KNi2Se2 (space group #139), (001) plane strained biaxially by +2.4% | PBE | volume: 20.9 Å³ per atom [lab value: unstrained KNi2Se2 (I4/mmm): volume = 20.49 Å³/atom (300 K, diffraction)]
LiScBi2O7 (space group C2) | PBE | bulk modulus: 79 GPa
Ba2LaNbO6 (space group C2/m), -1.6% biaxial strain in the (010) plane | HSE03 | calculated smallest direct gap: 4.471 eV
Hf3Mo2CrN6 (space group #156), -1% axial strain in the [11-20] direction | PBEsol (remark: not the ground state) | calculated band gap: 0.00 eV
Li2Al2SiGe3O12 (space group P1), +0.8% uniaxial strain along [100] | PBE (remark: doubtful) | hole mass (harmonic mean over directions): 2.574 m_e
ordered WSe1.5Te0.5 (space group #164) | PBE+D3(BJ) | volume: 20.9 Å³ per atom
beta-Sn3N4 (space group #176) | PBE+D3 | mean electron effective mass: 0.10 electron masses
Ga4AsN3 (space group #8) | r2SCAN | volume: 13.9 Å³ per atom
CuPt-ordered In0.5Ga0.5P (space group #160), (0001) plane strained biaxially by -1% | GFN1-xTB (tight binding) | lowest optical phonon at the zone centre (negative if imaginary): 52.73 cm⁻¹
ordered Ge0.5Si0.5C (space group #115), (001) plane strained biaxially by -2.25% | GFN1-xTB (tight binding) | volume: 11.5 Å³ per atom
ordered CuMnP0.5As0.5 (space group #99) | PBEsol | volume: 12.6 Å³ per atom
Ga2MnSi (space group #225) | PBEsol (remark: not the ground state) | formation energy: 0.34 eV per atom